Volume, by material and method

CeIn3 (Pm-3m): experiment: 25.80 Å³/atom (diffraction) | calculated: r²SCAN 25.9 Å³/atom; LAK 28.14 Å³/atom; GGA-PBEsol 24.68 Å³/atom; GGA-PBE 26.23 Å³/atom; DFT-LDA 23.89 Å³/atom; PBE0 26.33 Å³/atom; HSE 26.41 Å³/atom; optB88-vdW 26.17 Å³/atom
CH3KO4S (P21/c): experiment: 11.65 Å³/atom (130 K, diffraction) | calculated: r²SCAN+rVV10 11.26 Å³/atom
K3BaCu7S6 (C2/m): experiment: 21.35 Å³/atom (100 K, diffraction) | calculated: r²SCAN 21.32 Å³/atom
C11H20N2O3 (P1): experiment: 8.64 Å³/atom (298 K, diffraction) | calculated: rVV10 8.172 Å³/atom; r²SCAN+rVV10 8.07 Å³/atom; SevenNet-0+D3(BJ) (machine-learned potential) 8.107 Å³/atom; r²SCAN+D3(BJ) 8.131 Å³/atom; PET-OMAD-S+D3(BJ) (machine-learned potential) 8.015 Å³/atom
C6H8Cl2N2O2Zn (Pc): experiment: 12.05 Å³/atom (296 K, diffraction) | calculated: r²SCAN+rVV10 11.41 Å³/atom
C6H10Cl6N4Sn (P21/c): experiment: 13.70 Å³/atom (223 K, diffraction) | calculated: r²SCAN+rVV10 13.29 Å³/atom
EuMnSbF (P4/nmm): experiment: 21.93 Å³/atom (293 K, diffraction) | calculated: r²SCAN+rVV10 20.89 Å³/atom; r²SCAN 21.38 Å³/atom
LaAu2Si2 (I4/mmm): experiment: 19.15 Å³/atom (diffraction) | calculated: WC 19.3 Å³/atom; PET-OMat-S (machine-learned potential) 19.79 Å³/atom; GGA-PBEsol 19.06 Å³/atom; HSE 19.45 Å³/atom; GGA-PBE 19.81 Å³/atom; MS0 19.08 Å³/atom; r²SCAN+SOC 19.48 Å³/atom; TM 19.04 Å³/atom
CsGa2P5O16 (Pc): experiment: 13.57 Å³/atom (diffraction) | calculated: r²SCAN 13.64 Å³/atom
Cd7(HPO4)2(PO4)2(SeO3)2 (P21/c): experiment: 13.00 Å³/atom (293 K, diffraction) | calculated: r²SCAN 13.19 Å³/atom
C4H7CuNO5 (P21/c): experiment: 9.64 Å³/atom (223 K, diffraction) | calculated: r²SCAN+rVV10 9 Å³/atom
Eu2AgSi3 (Fddd): experiment: 22.85 Å³/atom (diffraction) | calculated: r²SCAN 22.25 Å³/atom; PBE+U 23.3 Å³/atom
TmHg (Pm-3m): experiment: 23.96 Å³/atom (diffraction) | calculated: DFT-LDA 23.6 Å³/atom; r²SCAN 24.09 Å³/atom; GGA-PBEsol 24.65 Å³/atom; PET-OMat-S (machine-learned potential) 24.79 Å³/atom; GGA-PBE 24.8 Å³/atom; SevenNet-0 (machine-learned potential) 24.92 Å³/atom; PBE+D3+U 25.36 Å³/atom
La2Re3B7 (Pcca): experiment: 12.64 Å³/atom (diffraction) | calculated: r²SCAN 12.65 Å³/atom
Ca2ZnN2 (I4/mmm): experiment: 16.26 Å³/atom (diffraction) | calculated: vdW-DF-C09 15.65 Å³/atom; r²SCAN+rVV10 15.78 Å³/atom; DFT-LDA 15.16 Å³/atom; PET-OMat-S (machine-learned potential) 16.36 Å³/atom; r²SCAN 15.95 Å³/atom; GGA-PBEsol 15.7 Å³/atom; GGA-PBE 16.29 Å³/atom; HSE 16.06 Å³/atom
Na5NiO4 (Pbca): experiment: 13.64 Å³/atom (diffraction) | calculated: r²SCAN 13.97 Å³/atom; r²SCAN+U 13.39 Å³/atom